Calculated properties

We ran MACE-MPA-0 (machine-learned potential) on a neutral Sc vacancy in Sc2O2S (P63/mmc) (30-atom cell, from the pure elements) and found that its formation enthalpy is 8.6 eV.

We ran PBEsol+SOC on an ultrathin sheet of TaMoTe$_2$Se$_2$ (remark: doubtful: it includes the strain energy of another functional's geometry) and found that its mixing enthalpy ΔH$_{mix}$ with respect to TaMoTe$_4$ and TaMoSe$_4$ in the same 2D structure is -0.079 meV atom⁻¹.

We ran DFT (r2SCAN) on the (100) tetragonal zirconium silicon selenide surface (P4/nmm, tetragonal) (9.0-Å-thick slab) and found that its workfunction is 4.6 eV.

We ran WC on hexagonal Y$_4$P$_2$Se$_3$ (P$\bar{6}$m2, hexagonal) and found that its calculated energy band gap is 0.0 eV.

When orthorhombic ordered In$_{0.6}$Ga$_{0.4}$P$_{0.6}$As$_{0.4}$ (Imm2, orthorhombic) is calculated with DFT (PBEsol) (remark: doubtful: the gap is so narrow that the bands may be inverted), the m$_e$* is 0.03 m_e.

We ran LAK on the (001) surface of FeSi-type RuSi (P213) (9.4 Å film) (remark: doubtful: it includes the strain energy of another functional's geometry) and found that its surface energy σ is 2.0 J/m2.

We ran DFT (PBE) on cubic Co$_2$FeSi (Fm$\bar{3}$m, cubic) and found that its lattice parameter a is 5.619 Å, its ρ is 7.556 g/cc, its avg. NN distance r$_{NN}$ is 2.433 Å and its shortest interatomic distance d$_{min}$ is 2.433 Å. In experiments on it, a = 5.64 Å (L2_1 Heusler, powder X-ray diffraction).

We ran DFT (PBEsol) on monoclinic ordered Na$_{0.5}$Li$_{0.5}$CoO$_2$ (C2/m, monoclinic) (remark: doubtful: it includes the strain energy of another functional's geometry) and found that its ΔH$_f$ is -1.6 eV/atom.

We ran DFT (PBE) on N substituting for O in 2H-AgGaO2 (P63/mmc) (25% N) and found that its calculated electronic gap between occupied and empty levels is 0.000 eV.

When the (001) cubic V$_4$GaS$_8$ surface (4.9-Å-thick slab) is calculated with DFT (PBE), the CBM depth below vacuum is 5.1 eV.

When the (100) tetragonal tin monophosphide surface (5.7-Å-thick slab) is calculated with PET-OMAD-S (machine-learned potential), the surface energy σ is 0.8 J/m2.

We ran DFT (PBEsol) on the (001) cubic elemental iron surface (Fm$\bar{3}$m, cubic) (15.3-Å-thick slab) (remark: doubtful) and found that its DOS near E$_F$ (about ±0.2 eV) is 1.892 states/eV per atom.

When a thin (0001)-oriented layer of tantalum digermanide (about 9 Å thick, with aluminum in place of the outermost germanium) is calculated with DFT (PBEsol) (remark: doubtful), the DOS near E$_F$ (about ±0.2 eV) is 0.630 states/eV per atom.

We ran DFT (PBEsol) on tetragonal La$_2$SOTe (I$\bar{4}$m2, tetragonal) and found that its max. Γ phonon freq. (computed cell) is 393.7 1/cm.

When an ultrathin sheet of monoclinic ordered Sb$_2$Se$_{1.5}$Te$_{1.5}$ (P2/m, monoclinic) (2 layers thick) is calculated with r2SCAN+rVV10, the m$_e$* is 0.13 m_e.

When the (110) tetragonal Ti$_3$NbN$_4$ surface (P4/mmm, tetragonal) (4.3-Å-thick slab) is calculated with DFT (PBEsol) (remark: doubtful: it includes the strain energy of another functional's geometry), the surface energy σ is 1.6 J/m2.

When the (010) orthorhombic PtNiSi$_2$ surface (Pmc2$_1$, orthorhombic) (5.9-Å-thick slab) is calculated with DFT (r2SCAN), the workfunction is 4.8 eV.

We ran PET-MAD-S 1.6 (machine-learned potential) on RbC8 (P6/mmm) and found that its C$_{44}$ is 1.08 GPa and its VRH Poisson's ratio is 0.260.

We ran PBE+D3(BJ) on a neutral Se vacancy (site 1 of 4) in orthorhombic TaWMo$_2$Se$_8$ (Pmm2, orthorhombic) (cell size N$_{atoms}$ = 24) and found that its DOS near E$_F$ (about ±0.4 eV) is 0.364 states/eV per atom.

When the (010) monoclinic ordered Ga$_{0.8}$Al$_{0.2}$P$_{0.2}$As$_{0.8}$ surface (Cm, monoclinic) (7.9-Å-thick slab) is calculated with HSE06@PBE, the CBM depth below vacuum is 3.8 eV.

When the (100) orthorhombic HfPtGe$_2$ surface (Pmn2$_1$, orthorhombic) (5.7-Å-thick slab) is calculated with AM05 (remark: doubtful: it includes the strain energy of another functional's geometry), the surface energy σ is 1.5 J/m2.

When B20 MnSi (P213) is calculated with DFT-LDA, the net spin moment is 0.3 μ_B/atom. Measurements on it find a saturation moment per atom of 0.2 μB (below Curie temperature).

When Ti substituting for Zr (site 2 of 2) in Zr3Ta2C5 (C2/m) (1 in 9) is calculated with DFT (r2SCAN), the lattice parameter a is 5.605 Å, the unit-cell parameter b is 3.237 Å, the lattice constant c is 13.40 Å, the mean distance between the dopant and its 6 nearest neighbours is 2.273 Å and the relative change in volume per atom is -1.368 %.

We ran r2SCAN+rVV10 on a Ce dopant on an In site in rhombohedral InScO$_3$ (R3c, rhombohedral) (1 out of 8) and found that its total spin magnetic moment of the cell is 0.926 Bohr magnetons and its largest atomic spin magnetic moment is 0.837 Bohr magnetons.